According to DFT (r2SCAN), the (101) surface of LiGdSi2N4 (space group I-4) (remark: may be polar) has a specific surface energy of 1.76 J/m². According to DFT (r2SCAN), a (010) slab of Mg15AlTe8Se8 (space group Cm, No. 8) has a specific surface energy of 0.39 J/m². At the r2SCAN+U level, beta-Mn2V2O7 (space group C2/m) shows a formation energy from the elements of -2.33 eV atom⁻¹. Experimentally, MgTe2O5 (Pbcn) has a volume of 14.44 Å³/atom (295 K, diffraction). At the DFT (r2SCAN) level, MgTe2O5 (space group P4_2/nbc, No. 133) shows an average volume per atom of 14.9 Å³ per atom. According to DFT (r2SCAN), ordered Sr0.5Ca1.5CdO3 (space group C2/m, No. 12) has an average volume per atom of 14.0 Å³ per atom. At the the study of a defect (r2SCAN+rVV10, against HSE06's band edges, with one trapped carrier's self-interaction removed) level, the point defect Ag_Cd in ordered Mg0.8Cd0.2Te (space group I-4, No. 82) shows an E_f(defect) at EF = (EV + EC)/2 for the most favorable chemical potentials of 0.30 eV. According to r2SCAN+rVV10, BaSrPt (space group R3m) has a total magnetic moment per atom of 0.00 μB/atom. At the DFT (r2SCAN) level, TiMnSn4 (space group P6_222, No. 180) shows a formation energy from the elements of -0.11 eV atom⁻¹. According to r2SCAN+rVV10, a (111) slab of AcSCl (space group F-43m, No. 216) (remark: may be polar) has a specific surface energy of 0.68 J/m². At the HSE06+D3 level, WBS4 (space group P1) shows an average volume per atom of 18.2 Å³ per atom. At the DFT (r2SCAN) level, ordered Zr0.25Ti0.75O2 (space group Pca2_1, No. 29) shows an average volume per atom of 10.6 Å³ per atom. In the lab, WO3 (P21/c) shows a density of 7.16 g/cm³ and a cohesive energy of 2439.8 kJ/mol, or 6.3217 eV per atom (enthalpy of atomisation at 298.15 K). At the DFT (r2SCAN) level, WO3 (space group R3) shows a ρ_calc of 5.67 g cm⁻³, a formation energy with respect to competing phases of 30 meV atom⁻¹ and an atomisation energy per atom of 6.41 eV atom⁻¹. In the lab, Cu3AsS4 (Pmn21) shows a smallest direct gap of 1.44 eV (optical and photocurrent spectra), a band gap of 1.36 eV and a density of 4.37 g/cm³ (enargite). At the hybrid DFT (HSE06) level, Cu3AsS4 (space group Pmn2_1, No. 31) shows a computed smallest valence-to-conduction band separation at the same k-point of 1.29 eV, a computed band gap including spin-orbit coupling of 1.29 eV, a ρ_calc of 4.43 g cm⁻³ and a formation energy with respect to competing phases of -34 meV atom⁻¹. According to DFT (r2SCAN), the (10-17) surface of NaLiTlMgSbSe4 (space group R3m) has a specific surface energy of 0.29 J/m². According to DFT (r2SCAN), CuPdO2 (space group Pmmm, No. 47) has a ρ_calc of 7.19 g cm⁻³, a formation energy with respect to competing phases of 47 meV atom⁻¹, an atomisation energy per atom of 4.08 eV atom⁻¹ and a N(EF) of 0.28 per eV per atom. At the DFT (r2SCAN) level, the point defect V_N^0 in Li4ScHf2N5 (space group P2_1/m, No. 11) shows a change in total supercell magnetisation on introducing a vacancy of 0.00 Bohr magnetons.